Calculated properties

YScAu2Cd2 [P4/mmm] (1 + 1 superlattice) was studied in OFR2, where its volume equals 20 Å³ per atom.

Pd₂Pt₂NiCu₃ [P4/mmm, #123] (2 + 2 superlattice) was studied in DFT-PBEsol, where its elastic constant C44 equals 111.9 GPa, its Poisson's ratio (Hill average) equals 0.351, its longitudinal speed of sound in a polycrystal equals 4.735 km/s, its transverse speed of sound in a polycrystal equals 2.269 km/s and its elastic Debye temperature equals 322.8 K.

Within rSCAN, Hf₂CuPd [P4mm, #99] (1 + 1 superlattice) is found to have a density of states within about 0.4 eV of the Fermi level of 0.495 states/eV per atom.

ordered Ru₂Si₀.₅Ge₀.₅ [Pmc2₁, #26] (1 + 1 superlattice) was studied in MACE-MPA-0 (machine-learned potential), where its elastic Debye temperature equals 435.1 K.

Within r2SCANh, CsRbH2Te2 [P21/m] (2 + 2 superlattice) is found to have a calculated band gap of 3.4 eV.

When Ni2B (I4/mcm) is measured, the volume is 8.82 Å³/atom (diffraction). Within DFT-PBEsol, Ni₂B [P6₃/mmc, #194] is found to have a volume of 9 Å³ per atom.

Within PET-MAD-S 1.6 (machine-learned potential), ordered YAgSi₀.₅Ge₀.₅ [P3̄m1, #164] (2 + 2 superlattice) is found to have a shear modulus (Hill average) of 46.45 GPa, a Young's modulus (Hill average) of 117.5 GPa, a Poisson's ratio (Hill average) of 0.265, a longitudinal speed of sound in a polycrystal of 4.723 km/s, a transverse speed of sound in a polycrystal of 2.670 km/s and an elastic Debye temperature of 320.5 K.

A sheet of GeP (two layers, turned 180°, P over Ge) was studied in HISS, where its ionization energy equals 5.9 eV.

YInO₃ [P6₃/mmc, #194] was studied in mBJ, where its hole mass (harmonic mean over directions) equals 2.132 m_e.

Experimentally, SiC (F-43m) has a hole mass of 0.45 m_e (3C). Within DFT-HSE06, 3C-SiC [F4̄3m, #216] is found to have a hole mass (harmonic mean over directions) of 0.465 m_e.

Li₂MnBr₄ [Cmmm, #65] was studied in DFT-HSE06, where its calculated band gap equals 4.3 eV.

ordered Cd₀.₅Hg₀.₅Te [P4/nmm, #129] (4 + 4 superlattice) was studied in DFT-PBEsol, where its volume equals 27 Å³ per atom.